Calculated properties

SevenNet-0 (machine-learned potential) gives CrPd<sub>2</sub> (Fmmm) a Debye temperature from elastic constants of 316.1 K. DFT-HSE06 predicts that NaCuMnSe2 (Cm) (+0.8% biaxial strain in the (001) plane) has a calculated E<sub>gap</sub> of 1.78 eV. r²SCAN+D4 predicts that C6H8Cl4Hg2N2 (P-1) has an enthalpy of formation of -0.31 eV/atom. MACE-MPA-0 (machine-learned potential) predicts that NaCaLaBr<sub>6</sub> (P3) (lattice fixed to that of NaPbLaBr<sub>6</sub>) has an elastic constant C<sub>44</sub> of 14.21 GPa, a Poisson's ratio (Hill) of 0.339, a polycrystalline longitudinal elastic wave velocity v<sub>l</sub> of 3.054 km s⁻¹, a polycrystalline transverse sound velocity of 1.508 km s⁻¹ and a Debye temperature from elastic constants of 162.8 K. DFT-r2SCAN gives Mo3Te4 (R-3) an atomic volume of 26.4 Å³/atom. Measurements on it find a volume of 24.94 Å³/atom (293 K, diffraction). MN12-SX gives C5H3Cl2HgI2Bi (C2/c) a calculated E<sub>gap</sub> of 2.37 eV. HISS predicts that MgCo<sub>2</sub>AsP (Fmm2) (chemically ordered, Fmm2) has a calculated E<sub>gap</sub> of 0.00 eV. DFT-PBEsol predicts that CaIrAlO<sub>6</sub> (P-31c) has an atomic volume of 12.1 Å³/atom. PET-OMat-S (machine-learned potential) predicts that Ba<sub>2</sub>FeH<sub>6</sub> (Fm-3m) has a bulk modulus B of 41 GPa. DFT-r2SCAN predicts that Sb<sub>2</sub>AlPAs<sub>2</sub> (P3m1) (at 3 GPa) has a calculated E<sub>gap</sub> of 0.00 eV. DFT-PBEsol predicts that In<sub>3</sub>Al<sub>2</sub>N<sub>2</sub>As<sub>3</sub> (R3m) has an atomic volume of 20.5 Å³/atom. DFT-r2SCAN gives stannite Cu<sub>2</sub>ZnSiS<sub>4</sub> an enthalpy of formation of -0.69 eV/atom. DFT-r2SCAN predicts that Ta2Ir2Al (P4/mbm) has a ρ of 15.23 g/cc, a mean nearest-neighbour distance of 2.695 Å, a length of lattice vector a of 7.572 Å, a c-axis length of 2.940 Å and a mean bond length between the Ir site and its 9 nearest neighbours of 2.747 Å. DFT-r2SCAN gives LaCoAs (I4<sub>1</sub>md) an elastic constant C<sub>33</sub> of 171.9 GPa, an elastic constant C<sub>44</sub> of 36.00 GPa, a Poisson's ratio (Hill) of 0.334, a polycrystalline longitudinal elastic wave velocity v<sub>l</sub> of 4.649 km s⁻¹, a polycrystalline transverse sound velocity of 2.319 km s⁻¹ and a Debye temperature from elastic constants of 283.9 K. DFT-HSE06 gives Sr<sub>2</sub>GaP<sub>2</sub>O<sub>8</sub>F<sub>2</sub> (P2<sub>1</sub>/c) (biaxial ε<sub>∥</sub> = -0.75%, (001) plane) an atomic volume of 12.8 Å³/atom. DD-PBE0 predicts that cubic ZnO<sub>2</sub> (+3% uniaxial deformation along [110], cell otherwise fixed) has a calculated E<sub>gap</sub> of 4.84 eV. As measured, ZnO2 (Pa-3) has a band gap of 4.6 eV (nanostructure, optical absorption). DFT-HSE06 predicts that GeC (P-4m2) has a density of states within about 0.2 eV of the Fermi energy of 0.067 states/eV per atom. DFT-HSE06 predicts that Zr<sub>3</sub>Pd<sub>4</sub>Sb<sub>2</sub>As<sub>2</sub> (I-42m) (lattice fixed to that of Zr<sub>3</sub>Ni<sub>4</sub>Sb<sub>2</sub>As<sub>2</sub>) has a calculated E<sub>gap</sub> of 0.00 eV. r²SCAN+D3(BJ) gives Al<sub>6</sub>As<sub>5</sub>Sb (P3m1) a calculated direct band gap of 1.332 eV. TASK predicts that SnGe<sub>4</sub> (R-3m) has a density of states within about 0.2 eV of the Fermi energy of 0.076 states/eV per atom. SevenNet-0 (machine-learned potential) gives TiCuPtAl (F-43m) (remark: doubtful: it relaxed to a cell whose proportions differ from the given one's by over 8%; without LO-TO splitting) a highest-frequency Γ mode without LO–TO splitting of 291 cm⁻¹. DFT-PBEsol predicts that LaPtAlO<sub>6</sub> (P312) ((10-10)-plane biaxial strain: -3%, cell clamped out of plane) has a density of states within about 0.2 eV of the Fermi energy of 0.832 states/eV per atom, a strain energy per atom of 24.68 meV per atom and a half-trace of the in-plane stress tensor (compression negative) of -10.49 GPa. DFT-r2SCAN predicts that In<sub>3</sub>Ga<sub>5</sub>Sb<sub>5</sub>As<sub>3</sub> (Pmm2) (biaxial ε<sub>∥</sub> = +1%, (100) plane) has a calculated E<sub>gap</sub> of 0.00 eV. DFT-r2SCAN gives Ti2Co4Al3 (P-3m1) a magnetization M of 0.45 Bohr magnetons per atom.